Computed values

CaZn2As2 (No. 164); PET-MAD-S 1.6 (machine-learned potential); mean lattice thermal conductivity at 300 K 4.387 W/(m K); lattice thermal conductivity across the c axis at 300 K 4.910 W/(m K); lattice thermal conductivity along the c axis at 300 K 3.341 W/(m K); mean lattice thermal conductivity at 300 K with a single isotope of each element 4.435 W/(m K)
layered lithium niobite, ε_biax = -1.5% in the (0001) plane; PET-MAD-S 1.6 (machine-learned potential); mean lattice thermal conductivity at 300 K 18.01 W/(m K); lattice thermal conductivity across the c axis at 300 K 24.43 W/(m K); lattice thermal conductivity along the c axis at 300 K 5.148 W/(m K); mean lattice thermal conductivity at 300 K with a single isotope of each element 18.19 W/(m K)
zinc-blende ZnS (No. 216); PET-OMat-S (machine-learned potential); mean lattice thermal conductivity at 300 K 34.98 W/(m K); mean lattice thermal conductivity at 300 K with a single isotope of each element 39.12 W/(m K) [observed: thermal conductivity = 0.264 W/(cm K) (zincblende, 273 K)]
3C-SiC (F-43m); PET-OMat-S (machine-learned potential); mean lattice thermal conductivity at 300 K 426.5 W/(m K); mean lattice thermal conductivity at 300 K with a single isotope of each element 495.6 W/(m K) [observed: thermal conductivity = 490 W/(m K) (β (3C), single crystal, 300 K)]
zinc-blende gallium arsenide (No. 216), at a pressure of 1 GPa; DFT (PBEsol); mean lattice thermal conductivity at 300 K 39.60 W/(m K); mean lattice thermal conductivity at 300 K with a single isotope of each element 40.46 W/(m K) [observed: GaAs (zincblende, F-43m) at ambient pressure: thermal conductivity = 0.45 W/(cm K) (300 K)]
KYS2 (No. 166); PET-OMAD-S (machine-learned potential); mean lattice thermal conductivity at 300 K 4.630 W/(m K); lattice thermal conductivity across the c axis at 300 K 5.567 W/(m K); lattice thermal conductivity along the c axis at 300 K 2.757 W/(m K); mean lattice thermal conductivity at 300 K with a single isotope of each element 4.662 W/(m K)
2H-zinc selenide; PET-OMat-S (machine-learned potential); mean lattice thermal conductivity at 300 K 13.63 W/(m K); lattice thermal conductivity across the c axis at 300 K 13.42 W/(m K); lattice thermal conductivity along the c axis at 300 K 14.06 W/(m K); mean lattice thermal conductivity at 300 K with a single isotope of each element 14.31 W/(m K) [observed: ZnSe (F-43m): thermal conductivity = 0.19 W/(cm K) (298 K), thermal conductivity = 17.31 W/(m K) (295 K, photopyroelectric diffusivity and effusivity)]
β-cristobalite silica (No. 122); PET-MAD-S 1.6 (machine-learned potential); mean lattice thermal conductivity at 300 K 13.95 W/(m K); lattice thermal conductivity across the c axis at 300 K 14.71 W/(m K); lattice thermal conductivity along the c axis at 300 K 12.43 W/(m K); mean lattice thermal conductivity at 300 K with a single isotope of each element 13.98 W/(m K) [observed: SiO2 (amorphous, fused quartz): thermal conductivity = 1.38 W/(m K) (300 K); SiO2 (low quartz, P3121): thermal conductivity = 6.2 W/(m K) (single crystal, in the basal plane, 298 K); SiO2 (quartz, P3121): thermal conductivity = 13 W/(m K) (single crystal, along c, approximate value)]
antifluorite lithium oxide; DFT (PBEsol) (remark: doubtful); mean lattice thermal conductivity at 300 K 20.72 W/(m K); mean lattice thermal conductivity at 300 K with a single isotope of each element 21.41 W/(m K)
rock-salt BaTe (Fm-3m), +0.75% uniaxial strain along [001]; PET-MAD-S 1.6 (machine-learned potential); mean lattice thermal conductivity at 300 K 7.530 W/(m K); lattice thermal conductivity across the c axis at 300 K 7.805 W/(m K); lattice thermal conductivity along the c axis at 300 K 6.979 W/(m K); mean lattice thermal conductivity at 300 K with a single isotope of each element 7.729 W/(m K)
antifluorite lithium telluride; PET-MAD-S 1.6 (machine-learned potential); mean lattice thermal conductivity at 300 K 8.733 W/(m K); mean lattice thermal conductivity at 300 K with a single isotope of each element 9.509 W/(m K)
VFeSb (No. 216), at a pressure of 2 GPa; PET-MAD-S 1.6 (machine-learned potential); mean lattice thermal conductivity at 300 K 19.69 W/(m K); mean lattice thermal conductivity at 300 K with a single isotope of each element 19.84 W/(m K) [observed: VFeSb (F-43m) at ambient pressure: thermal conductivity = 13 W/(m K) (300 K)]